Simulation summary

Task: estimate the r2SCAN result for Al3 Pt2 Sc1 [#191] (constrained to the YPt2Al3 lattice) (remark: without LO-TO splitting).
Answer: ω_max(Γ) 472 1/cm

Q: What does HSE06 give for As2 Ba1 Sr1 Zn1 [#36]?
A: The theoretical energy band gap is 1.12 eV.

Q: What does BEEF-vdW give for CaAg2 [Imma] (-1.5% biaxial strain in the (010) plane)?
A: The density of states N(E) averaged over approximately E_F ± 0.2 eV is 0.396 states/eV per atom, the ΔE vs. the undeformed cell is 3.512 meV per atom and the average in-plane normal stress (+ tensile, − compressive) is -1.544 GPa.

Task: estimate the PET-OMAD-S (machine-learned potential) result for Al1 Cu1 Pd1 Rh1 [#216].
Answer: ΔE_f -0.61 eV atom⁻¹

Task: estimate the PBEsol result for SrSn2Se3 [Immm].
Answer: volume per atom 27.7 Å3/atom

Task: estimate the MACE-MPA-0 (machine-learned potential) result for PdNi2Al [P4/mmm].
Answer: volume per atom 12.6 Å3/atom

Q: What does GFN1-xTB (tight binding) give for NiSi2 [Fm-3m] (-0.75% biaxial strain in the (110) plane)?
A: The volume per atom is 14.9 Å3/atom.
As measured, unstrained NiSi2 (Fm-3m) has a volume of 13.17 Å³/atom (diffraction).

Q: What does PBEsol give for Cd6 S4 Se1 Te1 [#8]?
A: The ΔE_f is -0.58 eV atom⁻¹.

Task: estimate the r2SCAN+D3(BJ) result for F1 N3 Sr1 [#11].
Answer: minimum optical phonon frequency ω_min at the Γ point (imaginary modes negative) 89.33 1/cm, relative permittivity ε_r (electronic contribution, averaged over directions) 2.773 and direction-averaged n(0) 1.665

Task: estimate the optPBE-vdW result for Be1 Ge2 N4 Zn1 [#82].
Answer: electron effective mass 0.24 mₑ

Q: What does r2SCAN+SOC give for ordered Al0.5Ga0.5 [#8]?
A: The volume per atom is 22.1 Å3/atom.

Task: estimate the rVV10 result for Ge1 In1 S4 Sb1 [#160].
Answer: m_h* (harmonic average over directions) 0.710 mₑ

Q: What does HSE06 give for Au2 Mg1 Ta1 [#47]?
A: The ΔE_f is -0.25 eV atom⁻¹.

Q: What does r2SCAN give for Ge1 Ta1 [#63] (constrained to the HfGe lattice)?
A: The mean nearest-neighbor separation is 2.704 Å and the average nearest-neighbor distance at the 7-coordinate Ta site is 2.780 Å.

Q: What does PET-MAD-S 1.6 (machine-learned potential) give for Ba1 Pb1 Se2 [#166]?
A: The modulus of rigidity (Hill average) is 25.29 GPa, the Hill Young's modulus E_H is 63.60 GPa, the elastic constant C11 is 75.53 GPa, the elastic constant C12 is 23.59 GPa, the elastic constant C13 is 32.34 GPa and the elastic constant C33 is 65.69 GPa.

Task: estimate the vdW-DF3-opt1 result for monoclinic Ag2CO3 (under biaxial strain of -1.5% in the (010) plane).
Answer: theoretical energy band gap 0.42 eV
Experimentally, Ag2CO3 (P21/m) has an optical gap of 2.36 eV (from a Tauc plot for an indirect gap, at an unstated temperature, by diffuse reflectance, on a powder).

Task: estimate the WC result for CaNiC [P42/mmc].
Answer: minimum optical phonon frequency ω_min at the Γ point (imaginary modes negative) 89.32 1/cm

Task: estimate the PBEsol result for YGaCO [R-3m].
Answer: θ_D from the mean sound velocity 572.8 K

Task: estimate the PBEsol result for Cu1 La1 Y2 [#99].
Answer: ΔE_f -0.04 eV atom⁻¹

Task: estimate the r2SCAN result for C1 Hf1 Ni1 [#189].
Answer: ΔE_f -0.40 eV atom⁻¹

Task: estimate the r2SCAN result for Al2 Ga1 P3 [#44] (remark: without LO-TO splitting).
Answer: ω_max(Γ) 447 1/cm

Q: What does PBEsol give for Ba1 Ge2 In4 Si1 [#123]?
A: The ρ_calc is 6.212 g cm⁻³, the mean nearest-neighbor separation is 2.903 Å, the lattice parameter along the a axis is 4.897 Å, the length of lattice vector c is 8.582 Å and the average nearest-neighbor distance at the 4-coordinate In site is 2.870 Å.

Task: estimate the PBEsol result for Ni3 W1 [#194].
Answer: density of states N(E) averaged over approximately E_F ± 0.2 eV 0.949 states/eV per atom, modulus of rigidity (Hill average) 106.2 GPa, Hill Young's modulus E_H 281.3 GPa, E − E(I4/mmm) 45.88 meV per atom, VRH Poisson's ratio 0.325 and longitudinal sound velocity v_l (polycrystalline) 5.622 km/s

Q: What does SOGGA give for In2 S1 [#166]?
A: The theoretical energy band gap is 0.00 eV.